Simulation summary

crystal & space group & observed & theory & result \\
\hline
BaSrHf2O6 & Cmmm, orthorhombic & - & PBE & density 7.755 g/cm³; mean NN distance 2.231 angstrom; unit-cell edge length a 8.299 angstrom; unit-cell edge length b 8.345 angstrom; c 4.192 angstrom; average distance d_avg from Hf to the 6 nearest atoms 2.096 angstrom \\
Bi2Sb2TeSe5 & Pm & - & PBE+D3(BJ) & density 6.986 g/cm³; mean NN distance 2.875 angstrom; unit-cell edge length a 7.146 angstrom; unit-cell edge length b 4.127 angstrom; c 9.834 angstrom; β angle of the conventional unit cell 103.9 deg \\
InAl3AsPSb2 & Pmm2, orthorhombic & - & PBE & density 4.136 g/cm³; mean NN distance 2.533 angstrom; unit-cell edge length a 4.276 angstrom; unit-cell edge length b 8.484 angstrom; c 6.033 angstrom; average distance d_avg from As to the 4 nearest atoms 2.552 angstrom \\
In2Al2S5O & C2, monoclinic & - & PBEsol & density 4.303 g/cm³; mean NN distance 2.249 angstrom; unit-cell edge length a 10.73 angstrom; unit-cell edge length b 6.114 angstrom; c 6.413 angstrom; β angle of the conventional unit cell 122.5 deg \\
Sb2RuFeO6 & R3, rhombohedral & - & PBEsol & density 6.824 g/cm³; mean NN distance 2.025 angstrom; unit-cell edge length a 5.562 angstrom; c 13.53 angstrom; average distance d_avg from Sb to the 6 nearest atoms 2.299 angstrom \\
In5GaP3Sb3 & Pm, monoclinic & - & PBEsol & density 5.292 g/cm³; mean NN distance 2.587 angstrom; unit-cell edge length a 7.536 angstrom; unit-cell edge length b 4.314 angstrom; c 10.64 angstrom; β angle of the conventional unit cell 90.14 deg \\
PdCoIr2Si8 & Cmmm, orthorhombic & - & LDA & density 7.457 g/cm³; mean NN distance 2.343 angstrom; unit-cell edge length a 7.918 angstrom; unit-cell edge length b 11.13 angstrom; c 3.912 angstrom; average distance d_avg from Co to the 8 nearest atoms 2.313 angstrom \\
Pb2MoWO8 & I-4 & PbMo0.5W0.5O4 (alloy, tungstenian wulfenite (chillagite), I41/a): density = 7.5 g/cm³ (single crystal, natural mineral, specific gravity, W:Mo about 1:1) & PBEsol & density 7.710 g/cm³; mean NN distance 1.923 angstrom; unit-cell edge length a 5.447 angstrom; c 11.94 angstrom; average distance d_avg from W to the 4 nearest atoms 1.800 angstrom; average distance d_avg from Mo to the 4 nearest atoms 1.781 angstrom \\
β-MgCl2 & P-3m1 & MgCl2 (hexagonal, R-3m): density = 2320 kg/m³ (298 K) & PBE+D3(BJ) & density 2.389 g/cm³; mean NN distance 2.500 angstrom; average distance d_avg from Cl to the 3 nearest atoms 2.500 angstrom \\
Cd4Se3Te & Amm2, orthorhombic & - & PBE & density 5.387 g/cm³; mean NN distance 2.707 angstrom; unit-cell edge length a 4.464 angstrom; unit-cell edge length b 8.922 angstrom; c 12.60 angstrom; average distance d_avg from Se to the 4 nearest atoms 2.705 angstrom \\
Si2N2O & Cmc2_1, orthorhombic & density = 2.81 g/cm³ (orthorhombic, theoretical density), a = 8.872, b = 5.492, c = 4.849 Å (diffraction, on the paper's own axes) & PBEsol & density 2.772 g/cm³; mean NN distance 1.671 angstrom; unit-cell edge length a 8.931 angstrom; unit-cell edge length b 5.521 angstrom; c 4.868 angstrom; average distance d_avg from Si to the 4 nearest atoms 1.706 angstrom \\
Rh3Pt & Pm-3m, cubic & - & PBEsol & density 15.09 g/cm³; mean NN distance 2.696 angstrom; unit-cell edge length a 3.813 angstrom; average distance d_avg from Pt to the 12 nearest atoms 2.696 angstrom; average distance d_avg from Rh to the 12 nearest atoms 2.696 angstrom \\